Calculated properties

Within PET-OMat-S (machine-learned potential), AgAuIn₂Sn₆ in C2 (remark: without LO-TO splitting) is found to have a top optical phonon of 139 cm⁻¹.
CGe₂Pb in P6̄m2 was studied in PW91, where its elastic constant C33 equals 127.0 GPa and its elastic constant C44 equals 29.14 GPa.
Within PET-MAD-S 1.6 (machine-learned potential), rock salt zirconium nitride (+1% biaxial strain in the (001) plane) is found to have a volume of 12 Å³ per atom. Experiment gives unstrained ZrN (Fm-3m) a volume of 11.99 Å³/atom (diffraction).
CdCu₂Sn in P6̄m2 was studied in DFT-PBE, where its calculated band gap equals 0.0 eV.
Within DFT-r2SCAN, wurtzite-stannite CdGeLi₂S₄ is found to have a density of 3.191 g/cm³, a mean distance to the nearest neighbour of 2.303 Å, a lattice constant a of 7.772 Å, a lattice constant b of 6.845 Å, a lattice constant c of 6.401 Å and a mean distance from the Li site to its 4 nearest neighbours of 2.422 Å. When CdGeLi2S4 (Pmn21) is measured, a = 7.737, b = 6.85, c = 6.369 Å (single crystal, 295 K, single-crystal X-ray diffraction, on the paper's own axes).
Within DFT (LDA), S₅Se₃W₄ in Cm (Cm order with 55% unlike pairs) (remark: doubtful: it includes the strain energy of another functional's geometry) is found to have an energy of formation of -0.9 eV per atom.
Within DFT (LDA), boron nitride in P6̄m2 (-1% uniaxial strain along [11-20]) is found to have a volume of 8 Å³ per atom. In the lab, unstrained BN (F-43m) shows a volume of 5.91 Å³/atom (diffraction).
Within rSCAN, a free-standing 2D crystal of HfSe₂Sn₂Te₄ (on the lattice of Sn2GeTe4Se2) is found to have a work function of 5.4 eV.